Simulation summary

Calculations on cubic TiAu₂Al (space group Fm3̄m) with GGA-PBEsol yield a volume per atom of 16 Å^3/atom.
Calculations on NaNCO (space group R3m) with GGA-PBE yield a harmonic mean of the directional hole effective masses of 2.631 m_0.
With r²SCAN+D3(BJ), we obtain for B1 NaF (+1% [111] uniaxial strain) a calculated energy band gap of 7.3 eV. As measured, unstrained NaF (Fm-3m) has a band gap of 11.5 eV (approximate value).
With PET-OMat-S (machine-learned potential), we obtain for SnSi3 (space group P-4m2) (+1.5% biaxial strain in the (001) plane, other dimensions held) an E(ε) − E(0) of 5.208 meV per atom and an average in-plane stress (tensile positive) of 2.268 GPa.
With EAM (force field), we obtain for trigonal CoCuAl₃ (space group P3m1) (remark: without LO-TO splitting) a highest-frequency Γ mode without LO–TO splitting of 319 cm^-1.
Calculations on chalcopyrite LiInTe2 (space group I-42d) with GGA-PBEsol yield an arithmetic mean of the Voigt and Reuss shear moduli of 10.33 GPa, an aggregate Young's modulus Y (VRH) of 27.38 GPa, a C11 of 33.38 GPa, a C12 of 19.96 GPa, a C13 of 22.86 GPa and a C33 of 38.34 GPa.
Calculations on CsCl-type TiRu with GGA-PBEsol yield a unit-cell parameter a of 3.046 angstrom, a ρ of 8.749 g/cm3, a mean NN distance of 2.638 angstrom, a shortest center-to-vertex distance in the Ru coordination polyhedron of 2.638 angstrom and a longest Ru–X distance (X = first-shell neighbor) of 2.638 angstrom. When it is measured, a = 3.067 Å (B2).
Calculations on zinc-blende AlP (space group F-43m) with GGA-PBEsol yield a harmonic mean of the directional hole effective masses of 0.345 m_0.
Calculations on rock-salt SrTe (space group Fm3̄m) (at p = 1 GPa) with PET-OMAD-S (machine-learned potential) yield a volume per atom of 35 Å^3/atom.
Calculations on trigonal TaZr₂C₂N (space group P3m1) (at the lattice parameters of HfZr₂C₂N) with GGA-PBEsol yield an electrical resistivity at 300 K of 39 μΩ cm.
With r²SCAN, we obtain for tetragonal LaNi₂Si₂ (space group I4/mmm) a volume per atom of 16 Å^3/atom.
With r²SCAN, we obtain for tetragonal TiWRhCu (space group P4mm) a calculated energy band gap of 0.0 eV.
With PET-MAD-S 1.6 (machine-learned potential), we obtain for rutile-type ZnF₂ (at p = 4 GPa) a volume per atom of 11 Å^3/atom. When ZnF2 (P42/mnm) at ambient pressure is measured, the volume is 11.56 Å³/atom (293 K, diffraction).
Calculations on rhombohedral CaCN₂ (space group R3̄m) ((0001)-plane biaxial strain: +0.8%) with GLLB-SC yield a harmonic mean of the directional hole effective masses of 1.480 m_0.
Calculations on trigonal HfWTiC₃ (space group P3m1) with PW91 yield a near-Fermi-level density of states (DOS, window half-width ≈ 0.2 eV) of 0.263 states/eV per atom.
With GGA-PBEsol, we obtain for delafossite YCuO2 (space group R-3m) a bulk modulus B0 of 129 GPa.
With LDA, we obtain for hcp Re (space group P6₃/mmc) a near-Fermi-level density of states (DOS, window half-width ≈ 0.2 eV) of 0.843 states/eV per atom and an average vF of 5.619 10⁵ m/s.
Calculations on YGaN2 (space group I-42d) with r²SCAN yield a calculated Eg (direct) of 3.059 eV.
Calculations on WSi3C4 (space group P3m1) with GGA-PBEsol yield a ΔEf of 0.0 eV atom⁻¹.
Calculations on cubic ZnS (space group F4̄3m) (at the lattice parameters of ZnSe) with HSE06 yield a calculated energy band gap of 2.8 eV. When unstrained ZnS (sphalerite, F-43m) is measured, the band gap is 3.7 eV (0 K).
Calculations on rock-salt SrS (space group Fm3̄m) with GGA-PBEsol yield an arithmetic mean of the Voigt and Reuss shear moduli of 34.59 GPa, an aggregate Young's modulus Y (VRH) of 85.28 GPa, a C11 of 122.9 GPa, a C12 of 18.35 GPa and a C44 of 26.08 GPa.
Calculations on trigonal ScGaAlN₃ (space group P3m1) with PET-MAD-S 1.6 (machine-learned potential) yield an arithmetic mean of the Voigt and Reuss shear moduli of 148.4 GPa, an aggregate Young's modulus Y (VRH) of 368.5 GPa, a C11 of 485.7 GPa, a C12 of 142.2 GPa, a C13 of 86.39 GPa and a C33 of 534.4 GPa.
With GGA-PBEsol, we obtain for delafossite CuGaO₂ (space group R3̄m) ((0001)-plane biaxial strain: -1%) a unit-cell parameter a of 2.944 angstrom, a c lattice constant of 17.22 angstrom, a ρ of 6.370 g/cm3, a mean NN distance of 1.881 angstrom, a shortest center-to-vertex distance in the O coordination polyhedron of 1.846 angstrom and a longest O–X distance (X = first-shell neighbor) of 1.984 angstrom. Measurements on unstrained CuGaO2 (R-3m) find a density of 6.034 g/cm³ (X-ray). Measurements on unstrained CuGaO2 (delafossite, R-3m) find a = 2.977, c = 17.171 Å.
Calculations on rock-salt MgS (space group Fm3̄m) with GGA-PBEsol (remark: without LO-TO splitting) yield a highest-frequency Γ mode without LO–TO splitting of 245 cm^-1. As measured, MgS (Fm-3m) has a highest zone-centre phonon of 240 cm⁻¹ (infrared spectroscopy).
With PET-OMAD-S (machine-learned potential), we obtain for tetragonal CsBi (space group P4/mmm) a volume per atom of 38 Å^3/atom.
With EAM (force field), we obtain for tetragonal AgAu (space group P4/mmm) an enthalpy of mixing ΔH_mix with respect to pure Fm3̄m gold and Fm3̄m silver of 1.003 meV per atom.
With vdW-DF, we obtain for tetragonal ZrCO₄ (space group I4₁/amd) a ΔEf of -2.3 eV atom⁻¹.
With GGA-PBEsol, we obtain for cubic Au (space group Fm3̄m) a Voigt-Reuss-Hill Poisson ratio ν_VRH of 0.434, a polycrystalline longitudinal sound velocity of 3.284 km s⁻¹, a transverse acoustic velocity vT in polycrystalline form of 1.123 km s⁻¹ and a Debye temperature from elastic wave velocities of 147.9 K. Experimentally, it has a Poisson's ratio of 0.42 (fcc), a longitudinal speed of sound of 3240 m/s, or 3.24 km/s (293 K, hard-drawn), a transverse speed of sound of 1.2 km/s (approximate) and a Debye temperature of 165 K (low-temperature value).
Calculations on monoclinic NaN₃ with GW (G0W0 from LDA) yield a calculated energy band gap of 7.3 eV.
Calculations on LaMg (space group Pm-3m) (on the lattice of LaZn) with GGA-PBEsol yield a near-Fermi-level density of states (DOS, window half-width ≈ 0.2 eV) of 0.856 states/eV per atom, an average vF of 4.675 10⁵ m/s, a ħω_p (directional average) of 4.934 eV and a direction-averaged ρλ of 11.03 10⁻¹⁶ Ω m².
Calculations on CaAl2C2 (space group P-3m1) with PET-OMat-S (machine-learned potential) (remark: without LO-TO splitting) yield a highest-frequency Γ mode without LO–TO splitting of 570 cm^-1.
Calculations on tetragonal IrRh (space group P4/mmm) with SCAN yield a near-Fermi-level density of states (DOS, window half-width ≈ 0.4 eV) of 1.026 states/eV per atom and an enthalpy of mixing ΔH_mix with respect to pure Fm3̄m iridium and Fm3̄m rhodium of -28.80 meV per atom.